{"formula": "CaCd4Ge3", "sg": "P4/mmm, tetragonal", "case": "ISPIN = 1", "xc": "DFT-r2SCAN", "E_f [eV atom⁻¹]": -0.1}
{"formula": "CaBr2O4", "sg": "Fddd, orthorhombic", "xc": "DFT-r2SCAN", "cell volume per atom [Å³/atom]": 16}
{"formula": "CaSO4", "sg": "I41/amd", "xc": "DFT-r2SCAN", "static εr": 7, "experiment": "CaSO4 (anhydrite, Cmcm): static permittivity = 6.5"}
{"formula": "TlZrTe3", "sg": "Pmmn, orthorhombic", "xc": "r2SCAN+rVV10", "solar absorptance αs (flat surface) [%]": 54, "−ε′/ε″ (633 nm)": 0.00, "reflectance (633 nm) [%]": 38}
{"formula": "NaAu4Hg", "sg": "F-43m, cubic", "case": "wavelength: 633, thickness: 10", "xc": "DFT-r2SCAN", "C*ab": 4, "solar absorptance αs (flat surface) [%]": 41, "visible light transmittance of a film 10 nm thick [%]": 23, "width of the hyperbolic energy window [eV]": 0.00, "reflectivity difference ΔR between polarisations at λ = 633 nm [points]": 0}
{"formula": "beta-Si3N4", "sg": "P63/m", "xc": "DFT-r2SCAN", "static εr": 8, "experiment": "static permittivity = 7.9 (β, ceramic, 298 K)"}
{"formula": "Hf4ON4", "sg": "I4/m, tetragonal", "xc": "DFT-r2SCAN", "magnetization M [μB per atom]": 0.0}
{"formula": "Zr7N", "sg": "R-3, rhombohedral", "xc": "DFT-PBEsol", "current spin polarization P (majority minus minority) [%]": 0.0}
{"formula": "In2TiS2", "sg": "P-3m1, trigonal", "xc": "r2SCAN+rVV10", "cell volume per atom [Å³/atom]": 22}
{"formula": "PtSiS", "sg": "P213, cubic", "xc": "DFT-HSE06", "magnetization M [μB per atom]": 0.0}
{"formula": "SrThAs2", "sg": "R-3m, rhombohedral", "xc": "DFT-r2SCAN", "cell volume per atom [Å³/atom]": 30}
{"formula": "Rb2NaGaSb2", "sg": "Ibam, orthorhombic", "xc": "an independent-particle absorption spectrum (r2SCAN+rVV10, shifted to G0W0's gap)", "refractive-index anisotropy at 1064 nm": 0.252, "real refractive index (1064 nm)": 2.83, "computed optical absorption edge minus bandgap [eV]": 0.31}
{"formula": "LiTiNi2", "sg": "Fm-3m, cubic", "xc": "r2SCAN, from the optical spectrum", "free-carrier plasma energy [eV]": 5.85}
{"formula": "Pd2SBr2", "sg": "I41/amd, tetragonal", "xc": "r2SCAN+rVV10", "E_f [eV atom⁻¹]": -0.4}
{"formula": "wurtzite copper(I) hydride", "xc": "DFT-HSE06", "computed band-gap energy [eV]": 1.5}
{"formula": "BaPbI", "sg": "P4/nmm, tetragonal", "xc": "r2SCAN+rVV10", "E_f [eV atom⁻¹]": -1.3}
{"formula": "BaFeCoAs2", "sg": "I-4m2, tetragonal", "xc": "DFT-r2SCAN", "maximum on-site magnetic moment [μ_B]": 2.88, "net magnetization [T]": 0.00, "abs((N_↑ − N_↓)/(N_↑ + N_↓)) at EF [%]": 0.0}
{"formula": "Cs2ZrF6 (caesium hexafluorozirconate)", "sg": "P-3m1, trigonal", "xc": "DFT-r2SCAN", "computed band-gap energy [eV]": 7.7}
{"formula": "cubic perovskite BaMoO3", "xc": "DFT-PBEsol", "intrinsic resistivity at 300 K [μΩ cm]": 9, "experiment": "resistivity = 2000 μΩ cm (300 K)"}
{"formula": "matlockite lead fluorochloride", "xc": "DFT-HSE06", "optical dielectric constant": 4.10, "lowest optical phonon frequency [1/cm]": 34, "highest phonon frequency [1/cm]": 350}
{"formula": "ScMgPt2", "sg": "Fm-3m", "case": "wavelength: 633, thickness: 10", "xc": "PBEsol, for the best-conducting or the mean polarisation", "remark": "above a zero of ε1 at 2.69 eV that is too damped to count", "ħω_p of the lowest plasmon (most conductive polarisation or polarisation average) [eV]": 11.38}
{"formula": "Pd3TlInSe2", "sg": "R-3m, rhombohedral", "xc": "PBEsol with the coupling to phonons", "linear specific heat coefficient [mJ/(mol K²)]": 8.88}
{"formula": "Hg(IO3)2 (mercury(II) iodate)", "sg": "P21, monoclinic", "xc": "DFT-r2SCAN", "optical dielectric constant": 4.38}
{"formula": "LaYO2Te", "sg": "Cmcm", "xc": "DFT-r2SCAN", "cell volume per atom [Å³/atom]": 21}
{"formula": "SrHg3Ge", "sg": "P4/mmm, tetragonal", "xc": "DFT-r2SCAN", "cell volume per atom [Å³/atom]": 26}
{"formula": "B4COCl6", "sg": "R3m, rhombohedral", "xc": "HSE06+D3", "cell volume per atom [Å³/atom]": 22, "experiment": "volume = 22.69 Å³/atom (292 K, diffraction)"}
{"formula": "Na2CaSiO4 (sodium calcium orthosilicate)", "sg": "Pc, monoclinic", "xc": "DFT-PBEsol", "maximum longitudinal piezoelectric constant e33 [C m⁻²]": 0.90, "maximum longitudinal piezoelectric coefficient d33 [pC/N]": 19.7, "maximum longitudinal piezoelectric voltage coefficient [mV m/N]": 246.2, "largest shear piezoelectric strain constant [pC/N]": 26.7, "hydrostatic piezoelectric coefficient dh [pC/N]": 2.3, "maximum thickness-mode coupling k_t² for longitudinal bulk acoustic waves [%]": 14.2}
{"formula": "Li2InPb", "sg": "Fm-3m, cubic", "xc": "DFT-PBEsol", "magnetization M [μB per atom]": 0.0}
{"formula": "NbS (niobium(II) sulfide)", "sg": "I41md, tetragonal", "xc": "DFT-r2SCAN", "magnetization M [μB per atom]": 0.0}
{"formula": "AgCdScI6", "sg": "P312", "xc": "r2SCAN+rVV10", "magnetization M [μB per atom]": 0.0}
{"formula": "Tm3ScTe6", "sg": "Fdd2, orthorhombic", "xc": "DFT-r2SCAN", "remark": "4f moments left out", "magnetization M [μB per atom]": 0.0}
{"formula": "NaAuIn2", "sg": "Cmcm, orthorhombic", "xc": "DFT-r2SCAN", "E_f [eV atom⁻¹]": -0.4}